{"compound": "Mg2Cd2SSe3", "space_group": "P3m1, no. 156", "system": "biaxially strained by +2% in the (11-20) plane", "method": "r2SCAN", "calculated band gap E_g [eV]": 1.6}
{"compound": "Zn4SeSPo2", "space_group": "I-4, no. 82", "method": "PET-MAD-S 1.6+D3(BJ) (machine-learned potential)", "bulk modulus B_0 [GPa]": 55}
{"compound": "YGaH6", "space_group": "R-3m, no. 166", "system": "biaxially strained by +1% in the (0001) plane", "method": "HSE06", "lowest zone-center optical phonon frequency (negative if imaginary) [cm^-1]": -573.1}
{"compound": "Cu3Cd", "space_group": "Pm-3m", "system": "on the lattice of Au3Cd", "method": "PBEsol", "N(E) within ~0.2 eV of E_F [states/eV per atom]": 0.351, "direction-averaged Drude plasma frequency [eV]": 8.156, "orientation-averaged ρλ product [10⁻¹⁶ Ω m²]": 8.477}
{"compound": "ordered Sn0.5Ge0.5", "space_group": "P-3m1, no. 164", "system": "biaxially strained by +1.6% in the (0001) plane", "method": "BEEF-vdW", "mean atomic volume [Å³ per atom]": 32}
{"compound": "YSc2InN", "space_group": "P4/mmm", "system": "+1.5% uniaxial strain along [110], other dimensions held", "method": "PET-OMAD-S (machine-learned potential)", "lowest zone-center optical phonon frequency (negative if imaginary) [cm^-1]": 109.5}
{"compound": "Na2MgGeTe4", "space_group": "I-42m, no. 121", "method": "TM", "mean atomic volume [Å³ per atom]": 28}
{"compound": "TiNbS3Se", "space_group": "Cm, no. 8", "method": "r2SCAN+rVV10", "crystallographic density D_x [g/cm^3]": 4.362, "mean nearest-neighbor separation [Å]": 2.454, "cell parameter a [Å]": 13.27, "b-axis lattice constant [Å]": 3.415, "lattice constant c [Å]": 5.929, "interaxial angle β in the conventional cell [degrees]": 116.5}
{"compound": "V5Ru", "space_group": "Cmmm, no. 65", "system": "biaxially strained by -1.5% in the (100) plane", "method": "optB88-vdW", "N(E) within ~0.2 eV of E_F [states/eV per atom]": 0.895}
{"compound": "BiBr3", "space_group": "C2/m", "system": "+0.5% biaxial strain in the (001) plane", "method": "HISS", "calculated smallest direct gap [eV]": 3.738}
{"compound": "ordered AlP0.5Sb0.5", "space_group": "R3m, no. 160", "system": "at 2 GPa", "method": "PBEsol", "calculated smallest direct gap [eV]": 0.431}
{"compound": "CdHgZn2Te4", "space_group": "P-42m, no. 111", "method": "PET-MAD-S 1.6 (machine-learned potential)", "E_f [eV atom⁻¹]": -0.5}
{"compound": "beta-W-type Nb3In", "system": "biaxially strained by -0.5% in the (110) plane", "method": "r2SCAN", "mean atomic volume [Å³ per atom]": 19, "measured": "unstrained Nb3In (Pm-3n): volume 18.64 Å³/atom (diffraction)"}
{"compound": "Ag4Pt2GaSi", "space_group": "P-6m2, no. 187", "system": "using the Mg4Pt2GaSi cell parameters", "method": "r2SCAN", "electron-phonon resistivity at 300 K [μΩ·cm]": 30}
{"compound": "ZnScS2", "space_group": "R-3m, no. 166", "method": "r2SCAN", "N(E) within ~0.2 eV of E_F [states/eV per atom]": 0.573, "average Fermi velocity [10⁵ m/s]": 2.929, "direction-averaged Drude plasma frequency [eV]": 2.981, "in-plane Drude plasma frequency [eV]": 2.811, "intraband plasma frequency ω_p (E ∥ c) [eV]": 3.296, "orientation-averaged ρλ product [10⁻¹⁶ Ω m²]": 18.71}
{"compound": "BaGaNbO5", "space_group": "C2/c, no. 15", "method": "PBEsol", "effective mass of electrons [mₑ]": 0.93}
{"compound": "NaHf2N3", "space_group": "P-3m1", "method": "HSE06", "calculated band gap E_g [eV]": 3.0}
{"compound": "Mg3NSb", "space_group": "Pm-3m", "method": "GAM", "mean atomic volume [Å³ per atom]": 17}
{"compound": "ordered PtSe1.5Te0.5", "space_group": "P3m1, no. 156", "system": "+2% [1-100] uniaxial strain, lateral dimensions fixed", "method": "HSE06+D3(BJ)", "N(E) within ~0.2 eV of E_F [states/eV per atom]": 0.215, "energy difference ΔE with respect to the unstrained lattice [meV/atom]": 5.524, "axial stress under uniaxial loading (tensile positive) [GPa]": 4.312}
{"compound": "HfTiGeSi3", "space_group": "C2, no. 5", "method": "PBEsol", "lowest zone-center optical phonon frequency (negative if imaginary) [cm^-1]": 127.8, "e-ph coupling constant": 0.322, "electron MFP at 300 K [nm]": 11.07}
{"compound": "Ba2CaMgN8", "space_group": "C2, no. 5", "method": "MS-PBEl", "remark": "doubtful: the cell and its end members may not have kept one structure", "enthalpy of mixing ΔH_mix from the C2 end members BaCaN4 and BaMgN4 [meV/atom]": 26.82}
{"compound": "Y2CoRu3P4", "space_group": "C222, no. 21", "method": "PBEsol", "lowest zone-center optical phonon frequency (negative if imaginary) [cm^-1]": 108.4}
{"compound": "MnCo2Sn", "space_group": "Fm-3m", "system": "-3% biaxial strain in the (001) plane", "method": "r2SCAN", "mean atomic volume [Å³ per atom]": 13, "measured": "unstrained MnCo2Sn (Fm-3m): volume 13.57 Å³/atom (diffraction)"}
{"compound": "ScAuAg", "space_group": "I4mm, no. 107", "system": "+2% uniaxial deformation along [110]", "method": "LDA", "N(E) within ~0.2 eV of E_F [states/eV per atom]": 0.369, "average Fermi velocity [10⁵ m/s]": 5.443, "energy difference ΔE with respect to the unstrained lattice [meV/atom]": 4.284, "axial stress under uniaxial loading (tensile positive) [GPa]": 3.988}